Calculated properties

Ga<sub>2</sub>Sb<sub>2</sub>Se<sub>3</sub>Te<sub>3</sub> (space group Cm) by DFT-r2SCAN -> N(E) within ~0.2 eV of E<sub>F</sub> 0.124 states/eV per atom
Mn<sub>2</sub>CaPAs (space group P3m1), at 2 gigapascals by r2SCAN+rVV10 -> average volume per atom 20 Å³/atom
Fe2Co3Pt (space group Cmmm) by DFT-PBEsol -> N(E) within ~0.2 eV of E<sub>F</sub> 0.860 states/eV per atom, spin polarization near E<sub>F</sub> -63.21 %, maximum atom-resolved spin moment 2.718 μ_B
ordered In<sub>0.5</sub>Ga<sub>0.5</sub>Sb (space group P3m1), +2% biaxial strain parallel to (0001) by DFT-r2SCAN -> average volume per atom 33 Å³/atom
HfZr2TiO8 (space group I-4) by DFT-HSE06 -> calculated energy gap 5.1 eV
In<sub>2</sub>SrP<sub>2</sub> (space group P6<sub>3</sub>/mmc), uniaxial strain ε = +3% along [0001] by DFT (LDA) -> calculated direct gap E<sub>g</sub>,dir 0.325 eV
AuSmSi (space group P4/nmm) by DFT (LDA) -> calculated energy gap 0.0 eV
Fe (space group Fm-3m) by DFT-PBE (remark: doubtful) -> N(E) within ~0.2 eV of E<sub>F</sub> 1.727 states/eV per atom, mean Fermi speed 3.557 10⁵ m/s, G<sub>H</sub> 172.2 GPa, Hill Young's modulus E<sub>H</sub> 430.4 GPa, elastic tensor component C<sub>11</sub> 426.3 GPa, elastic tensor component C<sub>12</sub> 217.3 GPa; vs lab value: Fe (Im-3m): shear modulus = 81.2 GPa (polycrystal, 10 MHz pulse-echo), Young's modulus = 210 GPa (99% Fe)